DFT results

r2SCAN+U+rVV10 predicts that Ti2GeMo(PO4)6 [R3] has an atomic volume of 12.8 Å^3/atom. r²SCAN predicts that YOF [P21/c] has a B_0 of 129 GPa. r2SCAN+U+rVV10 predicts that silver nickel fluoride (AgNiF₆) [No. 2] has a shear modulus of 21 GPa and an elastic modulus (E) of 56 GPa. r²SCAN gives cobalt copper beryllium silicide (CoCuBeSi) [No. 216] a net magnetic moment μ of 0.00 μB per atom. r2SCAN+rVV10 predicts that Cd2Be3Se4S [P1] has a net magnetic moment μ of 0.00 μB per atom. PBEsol predicts that barium thorium molybdenum antimonide (Ba₃Th₃MoSb₂) [No. 189] has a net magnetic moment μ of 0.00 μB per atom. r²SCAN gives TiNbNi₆ intermetallic [No. 25] a net magnetic moment μ of 0.00 μB per atom. r2SCAN+U predicts that calcium vanadium oxide (CaV₂O₄) [No. 70] has a maximum atomic magnetic moment μ_max of 1.55 μ_B, a μ_0M of 0.00 T and an energy of the lowest non-ferromagnetic order relative to the ferromagnetic state of -2 meV per magnetic atom. As measured, CaV2O4 (antiferromagnetic low-temperature phase, P21/c) has an ordered moment of 1.06 μB (for V, neutron powder diffraction). r²SCAN gives a (0001) slab of tricalcium orthophosphate [No. 148] a VBM depth below vacuum of 4.89 eV. r2SCAN+rVV10 gives potassium sulfide (KS₆) [No. 1] a shear modulus of 6 GPa and an elastic modulus (E) of 15 GPa. r²SCAN gives a (100) slab of MgSc₈(SH)₆Se₂S₈ [No. 5] a γ_surf of 0.43 J/m2. r²SCAN predicts that Fe₆CoZn intermetallic [No. 123] has a B_0 of 168 GPa. r2SCAN+U gives nickel iron oxide (Ni₇FeO₈) [No. 139] a D_calc of 6.65 g/cm3 and a formation energy with respect to competing phases of 23 meV/atom. r²SCAN gives Pt2InSe3 [P-3m1] a D_calc of 9.47 g/cm3, a formation energy with respect to competing phases of 13 meV/atom, a cohesive energy per atom of 4.07 eV/atom and a density of states at the Fermi energy of 0.23 per eV per atom. the study of adsorption in BEEF-vdW (on RPBE's structures) gives a (311̄) slab of ordered Zr₀.₇₅Ti₀.₂₅C [No. 12] a BEEF-vdW ensemble spread of the H* binding energy of 0.11 eV, a BEEF-vdW ensemble spread of the N* binding energy of 0.19 eV and a spread of the difference between the H* and N* binding energies across the BEEF-vdW ensemble of 0.13 eV. r2SCAN+U gives ordered YW₀.₁₂₅Mo₀.₈₇₅O₃ [No. 1] a B_0 of 186 GPa. rVV10 predicts that ScTe2 [P-3m1] has a net magnetic moment μ of 0.00 μB per atom. r²SCAN predicts that a (100) slab of K₁₀NaLa₉H₂O₁₈ [No. 12] has a γ_surf of 0.65 J/m2. LDA predicts that Ti₆Pd₁₆Al₇ intermetallic [No. 225] has a B_0 of 183 GPa. r²SCAN gives yttrium thorium uranium oxide (Y₂Th₂UO₁₀) [No. 166] a shear modulus of 85 GPa and an elastic modulus (E) of 222 GPa. HSEsol predicts that dizinc titanate [No. 148] has a net magnetic moment μ of 0.00 μB per atom. HSE06 predicts that ordered Ba₀.₅Ca₀.₅WO₄ [No. 12] has a calculated smallest direct band-gap energy E_g,dir of 6.51 eV, a D_calc of 4.82 g/cm3 and a formation energy with respect to competing phases of 39 meV/atom. evGW0 gives rutile germanium(IV) oxide [No. 136] a calculated band gap of 4.78 eV. Measurements on it find a band gap of 4.6 eV (rutile). r²SCAN predicts that IrCu intermetallic [No. 194] has an atomic volume of 13.1 Å^3/atom. r²SCAN predicts that Cu₂Ta₂W₂O₁₁Te₂ [No. 139] has a D_calc of 6.63 g/cm3, a formation energy with respect to competing phases of 113 meV/atom, a cohesive energy per atom of 5.99 eV/atom and a density of states at the Fermi energy of 0.18 per eV per atom. r2SCAN-L gives ruthenium gallium aluminum germanide (Ru₂GaAlGe) [No. 63] a net magnetic moment μ of 0.00 μB per atom. r²SCAN predicts that W₃SeF₁₆ [No. 1] has a D_calc of 4.61 g/cm3, a formation energy with respect to competing phases of 22 meV/atom and a cohesive energy per atom of 4.71 eV/atom. RPBE predicts that a (001) slab of Mg₅Pt₆Hg intermetallic [No. 123] has a ΔE_H (RPBE) of -0.24 eV. r2SCANh predicts that Y16CuGa15O48 [P-1] has an atomic volume of 10.9 Å^3/atom. the study of adsorption in BEEF-vdW (on RPBE's structures) predicts that the (001) surface of Mo2GeB2 [Pmmn] (slab: large) has a standard deviation σ_BEEF of the binding energy of adsorbed CO of 0.05 eV. DD-r2SCANH with spin-orbit coupling gives hafnium ruthenium telluride (HfRuTe) [No. 216] an offset of the lowest direct gap above the band gap computed with DD-r²SCANH of 0.00 eV. r²SCAN predicts that CsRbTlAlO₄ [No. 82] has a D_calc of 5.76 g/cm3 and a cohesive energy per atom of 4.18 eV/atom.